First-principles data

We ran PBE on C40 niobium disilicide (0001) (film thickness 6.6 Å) and found that its electronic DOS in a window of about ±0.2 eV centered on the Fermi energy is 0.879 states/eV per atom.
When the (001) surface of CdSe2O5 [C2/c] (7.8 Å film) is calculated with PBEsol+D3 (remark: doubtful: it includes the strain energy of another functional's geometry), the surface energy is 0.4 J/m^2.
We ran LDA on hawleyite (cadmium sulfide) (remark: doubtful: it includes the strain energy of another functional's geometry) and found that its formation energy per atom is -0.7 eV per atom. Measurements on it find a formation enthalpy of -147.6 kJ/mol (powder, 298 K, oxide melt drop solution calorimetry).
When orthorhombic ordered Si0.5Ge0.5O2 (0 1 0) [Cmmm] (film thickness 9.3 Å) is calculated with PBEsol, the ionization potential is 7.6 eV.
When Co2PdNi [Pmmm] is calculated with PBEsol, the net spin moment is 1.1 Bohr magnetons per atom.
We ran GFN1-xTB (tight binding) on monoclinic ordered GaP0.125As0.875 [Cm] and found that its atomic volume is 24 Å³/atom.
When orthorhombic MnCoNi2B2 (1 1 0) [Fmm2] (film thickness 3.6 Å) is calculated with PBEsol (remark: doubtful), the spin polarisation of the electronic states near the Fermi level is -14.41 %.
When a carbon atom occupying a boron lattice site (CB) in orthorhombic GaB2As3 [Imm2] (C doping level: 10%) is calculated with r2SCAN, the theoretical widest gap in the density of states around E_F is 0.464 eV and the theoretical ε(lowest unoccupied) − ε(highest occupied) is 0.000 eV.